Computed values

[r2SCAN] VMn7C [P4/mmm]: energy of formation = -0.09 eV per atom
[r2SCAN] Cr2Si [Pnma]: energy of formation = -0.11 eV per atom
[r2SCAN+rVV10] AuInMoS4 [P2_1]: energy of formation = -0.63 eV per atom
[r2SCAN] rutile GeO2 [P42/mnm], no spin: energy of formation = -1.82 eV per atom [experiment: GeO2 (crII, P42/mnm): formation enthalpy -580.2 kJ/mol (298.15 K)]
[r2SCAN] Ga2Ge [Pmna]: energy of formation = 0.06 eV per atom
[r2SCAN+rVV10] AuTaSe [C2/m]: energy of formation = -0.46 eV per atom
[r2SCAN] nitratine (NaNO3) [R-3c]: energy of formation = -1.00 eV per atom [experiment: formation enthalpy -467.9 kJ/mol (298 K)]
[r2SCAN+rVV10] Sb2Si3S6 [P-1]: energy of formation = -0.58 eV per atom
[r2SCAN+rVV10] Na6Cd2O2(O2)3 [R3m]: energy of formation = -1.20 eV per atom
[r2SCAN+U] NiFe3O6 [P21]: energy of formation = -1.48 eV per atom
[r2SCAN+U] LiFe3Mo2O8 [C2/m]: energy of formation = -1.85 eV per atom
[r2SCAN+U] Cu6B12O25 [P1]: energy of formation = -2.09 eV per atom
[r2SCAN+rVV10] Cs6Pb3SnTe [P6_3mc]: energy of formation = -0.55 eV per atom
[r2SCAN] ThSiO4 [I4_1/amd]: energy of formation = -3.63 eV per atom [experiment: formation enthalpy -2144 kJ/mol, or -3.703 eV/atom (powder, 298 K, oxide melt solution calorimetry)]
[r2SCAN] AlPO4 [P4_2/m]: energy of formation = -2.55 eV per atom [experiment: AlPO4 (berlinite, P3121): formation enthalpy -1733.9 kJ/mol (single crystal, 298 K)]
[r2SCAN+rVV10] CdZnSn2Sb4 [P21]: energy of formation = 0.05 eV per atom
[r2SCAN+U] VOF [P1]: energy of formation = -2.79 eV per atom
[r2SCAN] NbInSn [P2/m], nonmagnetic calculation: energy of formation = 0.04 eV per atom
[r2SCAN] LaGdO2 [R-3m]: energy of formation = -3.07 eV per atom
[r2SCAN] Sr2NiRh2 [P-3m1]: energy of formation = -0.13 eV per atom
[r2SCAN] BaCrVOS2 [Imma]: energy of formation = -1.82 eV per atom
[r2SCAN+rVV10] HgBe4Se5 [P21]: energy of formation = -0.77 eV per atom
[r2SCAN+rVV10] Ca2Bi2(PO4)3Cl [P1]: energy of formation = -2.51 eV per atom
[r2SCAN+rVV10] FeInIrS5 [C2/m]: energy of formation = -0.54 eV per atom
[r2SCAN+rVV10] Al2Se3 [Cmc2_1], nonmagnetic calculation: energy of formation = -0.95 eV per atom [experiment: Al2Se3 (monoclinic, Cc): formation enthalpy -566.9 kJ/mol (298.15 K)]
[r2SCAN+rVV10] Cu2ZnSnO4 [P2/c]: energy of formation = -1.30 eV per atom
[r2SCAN+U] Li2Mn4FeAlO8 [Cc]: energy of formation = -2.21 eV per atom
[r2SCAN+rVV10] RuPoBr6 [Cm]: energy of formation = -0.39 eV per atom
[r2SCAN+U+rVV10] TiW2O7 [P-1]: energy of formation = -2.46 eV per atom
[r2SCAN] Sr2Be3Sc2B2O11 [I-4m2]: energy of formation = -3.06 eV per atom
[r2SCAN] Cu2ZnGe2 [Cmmm]: energy of formation = 0.12 eV per atom
[r2SCAN+rVV10] ZrSeF2 [P-1]: energy of formation = -3.10 eV per atom